Computed values

Formula & Space group & System & experiment & Theory & Remark & Result \\
\hline
monoclinic Ge2BiSbTe5 & No. 8 & -2.25% biaxial strain parallel to (001) & - & hybrid DFT (HSE06) & - & calculated band gap 0.36 eV \\
tetragonal Sr2SnTiO6 & No. 87 & - & - & DFT (PBEsol) & - & calculated band gap 3.05 eV \\
L10 FeNi & P4/mmm & +2% biaxial strain in the (001) plane, other dimensions held & unstrained Fe0.5Ni0.5 (alloy, Fm-3m): saturation moment per atom = 1.56 μB (single crystal, 300 K, disordered, volume magnetization) & DFT (r2SCAN) & - & magnetic moment 1.76 μB per atom \\
tetragonal Ca2WTeO8 & No. 82 & -3% biaxial strain in (100), no Poisson relaxation & - & rSCAN & - & calculated band gap 3.66 eV \\
MoTe4Br & - & sheet, +1% uniaxial strain in its plane, at right angles to a shortest lattice vector & - & HSE06@PBE & - & electron affinity 3.76 eV \\
orthorhombic Ga3P2As & No. 44 & with the lattice vectors of In3P2As & - & GFN1-xTB (tight binding) & - & bulk modulus 28 GPa \\
orthorhombic Nb2RhGa & No. 47 & - & - & DFT (PBEsol) & - & density 9.605 g/cm³; mean distance to the nearest neighbour 2.689 Å; lattice constant a 2.813 Å; lattice constant b 4.068 Å; lattice constant c 5.415 Å; mean distance from the Nb site to its 12 nearest neighbours 2.800 Å \\
M'-YTaO4 & P2/c & - & volume = 12.22 Å³/atom (diffraction) & PET-OMAD-S (machine-learned potential) & - & volume 12.1 Å³ per atom \\
BaSrZr2O6 & Imm2 & -3% biaxial strain in the (010) plane & - & DFT (PBEsol) & doubtful & hole mass (harmonic mean over directions) 2.243 m_e; energy relative to the unstrained cell 30.71 meV/atom \\
tetragonal TiZrO4 & No. 125 & - & TiZrO4 (orthorhombic, Pbcn): density = 5.15 g/cm³ (theoretical density from unit cell) & DFT (PBE) & - & density 5.220 g/cm³; mean distance to the nearest neighbour 1.932 Å; lattice constant a 5.129 Å; lattice constant c 4.912 Å; mean distance from the Ti site to its 4 nearest neighbours 1.876 Å \\
HfTi3Si8 & C222 & - & - & PBE+SOC & - & calculated band gap 0.00 eV \\
In3GaTeSe3 & P3m1 & - & - & PET-OMat-S+D3(BJ) (machine-learned potential) & without LO-TO splitting & highest zone-center phonon 250 cm⁻¹ \\
HfV2TiSi8 & Cm & - & - & SevenNet-0 (machine-learned potential) & doubtful: it relaxed to a cell whose proportions differ from the given one's by over 8%; without LO-TO splitting & highest zone-center phonon 408 cm⁻¹ \\
hexagonal sodium antimonide & - & - & band gap = 1.1 eV (α) & PBE+D3 & - & calculated band gap 0.46 eV \\
GaBP2 & R3m & - & - & PET-OMat-S (machine-learned potential) & - & elastic constant C44 67.46 GPa; Poisson's ratio (Hill average) 0.218; Vickers hardness (empirical estimate) 10.94 GPa; longitudinal speed of sound in a polycrystal 7.386 km/s; transverse speed of sound in a polycrystal 4.435 km/s; elastic Debye temperature 578.9 K \\
delta-hafnium mononitride & - & - & volume = 11.53 Å³/atom (diffraction) & revPBE & - & volume 11.8 Å³ per atom \\
tetragonal HfZr2VO8 & No. 121 & - & - & DFT (PBEsol) & - & density 6.915 g/cm³; mean distance to the nearest neighbour 1.959 Å; lattice constant a 5.001 Å; lattice constant c 10.37 Å; mean distance from the V site to its 4 nearest neighbours 1.817 Å \\
rhombohedral Ce2SrPbO6 & No. 146 & -3% biaxial strain parallel to (11-20) & - & DFT (PBEsol) & - & hole mass (harmonic mean over directions) 2.844 m_e; energy relative to the unstrained cell 13.61 meV/atom; mean in-plane stress, positive in tension -4.412 GPa \\
rutile titania & - & +3% biaxial strain in (100), no Poisson relaxation & - & DFT (PBE) & - & energy relative to the unstrained cell 28.99 meV/atom; mean in-plane stress, positive in tension 13.67 GPa \\
hexagonal molybdenum mononitride & No. 194 & - & - & DFT (r2SCAN) & doubtful: it includes the strain energy of another functional's geometry & energy relative to the P63mc structure 6.56 meV/atom \\
In2SeS & - & 2D sheet, both in-plane lattice constants changed by +1% & - & DFT (r2SCAN) & - & hole mass (harmonic mean over directions) 3.522 m_e \\
chalcopyrite cadmium germanium arsenide & - & +0.75% biaxial strain parallel to (001) & - & DFT (PBEsol) & - & volume 25.1 Å³ per atom \\
rhombohedral GeSi6C7 & No. 160 & - & - & PET-OMat-S (machine-learned potential) & - & formation energy -0.16 eV per atom \\
TiZrBi2Br2 & - & 2D sheet & - & vdW-DF-cx & - & work function 4.44 eV \\
rhombohedral ScIn2AlO6 & No. 146 & +2% axial strain in the [1-100] direction & - & DFT (PBEsol) & - & lattice constant a 5.344 Å; lattice constant c 13.91 Å; density 5.836 g/cm³; mean distance to the nearest neighbour 1.987 Å; shortest distance from In to its first shell of neighbours 2.109 Å; longest distance from In to its first shell of neighbours 2.314 Å \\
orthorhombic titanium orthosilicate & No. 65 & -0.8% biaxial strain parallel to (001) & - & DFT (PBE) & without LO-TO splitting & highest zone-center phonon 842 cm⁻¹ \\
monoclinic SnSi3O8 & No. 5 & - & - & DFT (PBEsol) & - & electron effective mass 0.75 electron masses \\
HfMoN2 & P-3m1 & - & - & WC & doubtful & density of states within about 0.2 eV of the Fermi level 0.265 states/eV per atom; mean Fermi velocity 3.610 10⁵ m/s \\
InBP2 & P3m1 & - & - & DFT-LDA & - & volume 17.3 Å³ per atom \\
Hg2Zn2S3Se & P3m1 & - & - & SevenNet-l3i5 (machine-learned potential) & without LO-TO splitting & highest zone-center phonon 303 cm⁻¹ \\
cubic silver(I) bromide & No. 225 & with the lattice vectors of AgCl & unstrained AgBr (Fm-3m): highest zone-centre phonon = 79 cm⁻¹ (290 K, far-infrared reflection) & PET-MAD-S 1.6 (machine-learned potential) & without LO-TO splitting & highest zone-center phonon 121 cm⁻¹ \\
trigonal HgZnSe2 & No. 156 & P3m1 ordering, 12% unlike pairs & - & hybrid DFT (HSE06) & doubtful: it includes the strain energy of another functional's geometry & energy relative to the P3m1 order with 25% unlike pairs 0.274 meV/atom \\